First-principles data

- LiNbSe3 (R-3c), pressure: 4 GPa: PET-MAD-S 1.6 (machine-learned potential) volume 21 Å3/atom
- wurtzite BeSe (P63mc): GGA-PBE volume 17 Å3/atom
- sinoite (Si2N2O): MACE-MPA-0 (machine-learned potential) volume 12 Å3/atom [measured: volume = 11.82 Å³/atom (diffraction)]
- TaVN2 (Amm2), ε_biax = +0.8% in the (001) plane: r²SCAN volume 10 Å3/atom
- PbFCl (F-43m): GGA-PBE volume 24 Å3/atom [measured: PbFCl (P4/nmm): volume = 20.40 Å³/atom (diffraction)]
- Ta2NbW3 (Cmmm), ε_biax = -2% in the (001) plane: r²SCAN volume 17 Å3/atom
- In2O3 (R3m): CHGNet 0.3.0 (machine-learned potential) volume 14 Å3/atom [measured: In2O3 (R-3c): volume = 12.61 Å³/atom (diffraction)]
- ZrMoO5 (Pm), +0.5% biaxial strain in the (010) plane: GGA-PBE volume 14 Å3/atom
- In3AlAs4 (Pmm2): r2SCAN+D3(BJ) volume 27 Å3/atom
- GeHf5N8 (Pm): PET-OMat-S+D3(BJ) (machine-learned potential) volume 15 Å3/atom
- K3SbCl6 (Fm-3m): GGA-PBEsol volume 34 Å3/atom
- ordered HgSe0.5Te0.5 (P3m1): PET-OMat-S (machine-learned potential) volume 34 Å3/atom
- Pt: GFN1-xTB (tight binding) volume 17 Å3/atom [measured: volume = 15.09 Å³/atom (diffraction)]
- BiIn2GaO6 (R3): SevenNet-l3i5 (machine-learned potential) volume 13 Å3/atom
- alpha-Li3AlH6, uniaxial strain ε = +3% along [0001]: MS2 volume 9 Å3/atom [measured: unstrained Li3AlH6 (R-3): volume = 8.94 Å³/atom (diffraction)]
- In2GaAl2P5 (R3m), uniaxial strain ε = +2.4% along [1-100]: GFN1-xTB (tight binding) volume 24 Å3/atom